With HSE06@PBE, we obtain for SnHf3O8 in P3m1 ((10-10)-plane biaxial strain: -3%) a theoretical band gap Eg of 5.5 eV.

With HSE06@PBE, we obtain for Cd2SeTe in P3m1 a theoretical band gap Eg of 1.0 eV.

With DFT (LDA), we obtain for MgZnHf2O6 in R3 a theoretical minimum vertical band gap of 4.742 eV.

Calculations on HfNbN2 in P-6m2 with DFT-PBE yield a heat of formation of -1.4 eV atom⁻¹.

With DFT (LDA), we obtain for Al3P3N8 in P-6 (at p = 15 GPa) a lattice constant a of 7.555 Å, a length of lattice vector c of 2.796 Å, a calculated density of 3.435 g/cc, an average nearest-neighbor distance of 1.630 Å and a ⟨dNN⟩ (P site, 4-fold coordination) of 1.638 Å.

With GLLB-SC, we obtain for YIn2N3 in C2/c a theoretical minimum vertical band gap of 1.967 eV.

Calculations on InGaAlP3 in P3m1 (shear strain of +3.6% between the [1-100] and [0001] directions) with GLLB-SC yield an effective mass of electrons of 0.14 m_e.

With DFT-PBEsol, we obtain for AlB2N2P in Cm a theoretical minimum vertical band gap of 1.494 eV.

With rev-vdW-DF2, we obtain for NbReS4 in P-6m2 (at 2 GPa) a lattice constant a of 3.252 Å, a length of lattice vector c of 11.56 Å, a calculated density of 6.388 g/cc, an average nearest-neighbor distance of 2.429 Å, a minimum first-shell distance around S of 2.400 Å and a maximum distance from S to its first-shell neighbors of 2.458 Å.

With LAK, we obtain for HfTiCo3GeSi3 in Pm (shear strain of +6.75% between the [010] and [001] directions) an average DOS within approximately ±0.2 eV of the Fermi level of 0.595 states/eV per atom.

With DFT-PBEsol, we obtain for TaNb2MoCo8 in R3m (remark: doubtful) a magnetic moment per atom of 0.0 μ_B/atom.

Calculations on GaAl2As3 in P3m1 ((11-20)-plane biaxial strain: -2%) with DFT-PBE yield a theoretical band gap Eg of 1.1 eV.

With MACE-MPA-0 (machine-learned potential), we obtain for VWO5 in Pmn2_1 a V/N of 14 Å^3/atom.

With DFT (r2SCAN), we obtain for LaYTa2O8 in C2 (remark: without LO-TO splitting) a top zone-centre optical mode of 813 cm⁻¹.

With DFT-PBE, we obtain for Co2CuAl2 in R-3m (-3.6% biaxial strain in the (0001) plane) a lattice constant a of 2.588 Å, a length of lattice vector c of 31.39 Å, a calculated density of 6.441 g/cc, an average nearest-neighbor distance of 2.482 Å and a maximum distance from Co to its first-shell neighbors of 2.588 Å.

Calculations on Mg6ZnS7 in R-3m with PW91 yield a hole effective mass (harmonic mean over directions) of 0.896 m_e.

Calculations on AuSbPBr in P3m1 (same cell size and shape as AuSbPCl) with PBE+D3(BJ) yield an average DOS within approximately ±0.2 eV of the Fermi level of 0.371 states/eV per atom.

Calculations on WTeMo2O12 in I4mm (+2% biaxial strain in the (001) plane) with DFT-PBE yield a strain-induced change in total energy of 16.82 meV per atom and an average in-plane stress (σxx + σyy)/2 (tensile > 0) of 9.564 GPa.

Calculations on Ta2Mo4CN5 in P3m1 (ε_biax = +2% in the (0001) plane, all other strains zero) with DFT (LDA) yield a theoretical band gap Eg of 0.0 eV.

Calculations on Sn (tin) in Fm-3m with PBEsol+SOC yield a V/N of 26 Å^3/atom. Experimentally, Sn (I41/amd) has a volume of 27.06 Å³/atom (298 K, diffraction).

With DFT-PBEsol, we obtain for MnCoSeTe in P3m1 a theoretical band gap Eg of 0.0 eV.

Calculations on Cu6MnO8 in Fm-3m with DFT (r2SCAN) yield a largest local magnetic moment (spin contribution) of 4.160 μB.

With DFT-PBEsol, we obtain for Al2B2SbP3 in Fmm2 a heat of formation of -0.1 eV atom⁻¹.

Calculations on MgCdSn2O4 in Pm (at p = 4 GPa) with MACE-MPA-0+D3(BJ) (machine-learned potential) yield a V/N of 15 Å^3/atom.

Calculations on ZnSiN2 (zinc silicon nitride) in P-6m2 with PBE+D3(BJ) yield a V/N of 12 Å^3/atom.

With PET-MAD-S 1.6 (machine-learned potential), we obtain for Ti2ZrMoC4 in P2/m a bulk modulus B of 254 GPa.

With DFT (r2SCAN), we obtain for WTaGe2Si2 in P4/mmm (remark: doubtful: it includes the strain energy of another functional's geometry) a heat of formation of -0.2 eV atom⁻¹.

With SCAN, we obtain for PdSi in Cmmm (on the lattice of TiSi) an average DOS within approximately ±0.2 eV of the Fermi level of 0.409 states/eV per atom.

With rigid-ion Morse (force field), we obtain for MgCoO2 in P3m1 (remark: not the ground state) a frequency of the lowest Γ-point optical mode (negative values denote imaginary frequencies) of 136.1 cm⁻¹.

Calculations on an isolated sheet of CoF2 (cobalt(II) fluoride) with hybrid DFT (HSE06) yield a theoretical band gap Eg of 5.1 eV.

Calculations on 1T-titanium diselenide (at p = 4 GPa) with GFN1-xTB (tight binding) (remark: doubtful: it relaxed to a cell whose proportions differ from the given one's by over 8%; without LO-TO splitting) yield a top zone-centre optical mode of 272 cm⁻¹.

Calculations on Sc3AlN4 in Cmmm (ε_biax = +1.6% in the (001) plane, all other strains zero) with PET-OMAD-S (machine-learned potential) (remark: without LO-TO splitting) yield a top zone-centre optical mode of 676 cm⁻¹.